Computed values

As measured, unstrained TiO2 (anatase, I41/amd) has a smallest direct gap of 3.5 eV. TiO₂ [Fm3̄m, no. 225] (on the lattice of HfO2) was studied in LDA, where its calculated smallest direct gap equals 1.417 eV.

ordered GaTe₀.₂₅Se₀.₇₅ [P3m1, no. 156] was studied in PET-OMat-S+D3(BJ) (machine-learned potential), where its wavenumber of the lowest-lying optical phonon at the Brillouin zone centre (negative if imaginary) equals 20.32 1/cm.

Ba₂SrTi₃O₉ [Cmmm, no. 65] (-2% biaxial strain in the (001) plane) was studied in PBEsol, where its V/N equals 12.0 Å³/atom.

Experimentally, BN (hexagonal (layered), P63/mmc) has a smallest direct gap of 6.42 eV (film, 300 K, photocurrent excitation spectroscopy). hexagonal BN was studied in GW (G0W0 from LDA), where its calculated smallest direct gap equals 4.960 eV.

Ge₈S₂Se₅Te [Pm, no. 6] (-1% uniaxial strain along [100]) was studied in LDA, where its calculated smallest direct gap equals 0.550 eV.

Within r2SCAN, KYNb2O6 [P4/mmm] is found to have a V/N of 12.8 Å³/atom.

Within PBE, Sr₂IrNiO₆ [I4/m, no. 87] (at 4 GPa) is found to have a ΔV/V0 of -2.656 %.

Ga2AsP [Cm] (+2% uniaxial strain along [001]) was studied in PBEsol, where its electron effective mass equals 0.07 m_0.

Within PET-OMat-S (machine-learned potential), MgIr₂Al [Fm3̄m, no. 225] is found to have a V/N of 14.3 Å³/atom.

Measurements on unstrained SnO2 (P42/mnm) find an electron mass of 0.3 m_e (density-of-states). rutile SnO₂ (-1% uniaxial strain along [100]) was studied in PBEsol, where its electron effective mass equals 0.18 m_0.

Within MACE-MPA-0 (machine-learned potential), PbCd₂S₃ [Cc, no. 9] (P1 order) is found to have a relative energy E_rel (reference: Imm2 ordering) of -1.223 meV atom⁻¹.

In experiments on K2Te (Fm-3m), the volume is 45.15 Å³/atom (diffraction). K₂Te [Fm3̄m, no. 225] was studied in PET-MAD-S 1.6+D3(BJ) (machine-learned potential), where its V/N equals 43.9 Å³/atom.

Cd₄Zn₂S₃Se₃ [P3m1, no. 156] was studied in Stillinger-Weber (force field), where its wavenumber of the lowest-lying optical phonon at the Brillouin zone centre (negative if imaginary) equals 39.12 1/cm.

Within HSE06, InAlPSb [R3m] (+2% biaxial strain in the (0001) plane) is found to have a calculated smallest direct gap of 0.532 eV.

ZnAl₂SnO₆ [P3̄m1, no. 164] (-2% biaxial strain in the (0001) plane) was studied in PBE+D3(BJ), where its strain energy Es equals 9.560 meV atom⁻¹ and its half-trace of the in-plane stress tensor (compression negative) equals -6.834 GPa.

zincblende Si₀.₅Ge₀.₅ [F4̄3m, no. 216] was studied in MACE-MPA-0 (machine-learned potential), where its Voigt–Reuss–Hill shear modulus equals 42.90 GPa, its Young's modulus E in the Hill approximation equals 108.1 GPa and its relative energy E_rel (reference: Imm2 structure) equals 11.09 meV atom⁻¹.

Within HSE06@PBE, a 2D form of GaS (+0.8% uniaxial strain along a shortest lattice vector) is found to have a calculated smallest direct gap of 3.600 eV.

ordered GaSe₀.₅S₀.₅ [P6̄m2, no. 187] (-3.6% biaxial strain in the (0001) plane, other dimensions held) was studied in r2SCAN+rVV10, where its mean NN distance equals 2.355 Å, its shortest Ga–X distance (X in the first shell) equals 2.314 Å and its first-shell Ga bond distance (max.) equals 2.428 Å.

Within LDA, CoAgTe₄ [P2/m, no. 10] (+1.5% biaxial strain in the (001) plane) is found to have a mean density of states in a window of roughly ±0.2 eV centred on EF of 0.558 states/eV per atom.

half-Heusler YAuSn was studied in HSE06, where its calculated band gap Eg equals 0.22 eV.

α-Ti₂O₃ (-0.5% biaxial strain in the (10-10) plane) was studied in GFN1-xTB (tight binding), where its mean density of states in a window of roughly ±0.2 eV centred on EF equals 1.774 states/eV per atom, its strain energy Es equals 0.118 meV atom⁻¹ and its half-trace of the in-plane stress tensor (compression negative) equals -1.074 GPa.

HfSiC₂ [P6₃mc, no. 186] (at 2.5 GPa) was studied in PBEsol (remark: doubtful), where its static dielectric constant κ equals 18.9.

A sheet of WMoS2Te2 (+3% biaxial strain in its plane) was studied in vdW-DF-cx, where its electron affinity equals 4.34 eV.

Within PBE, ordered Cd₀.₂₅Zn₀.₇₅O [Cm, no. 8] is found to have a wavenumber of the lowest-lying optical phonon at the Brillouin zone centre (negative if imaginary) of 63.77 1/cm.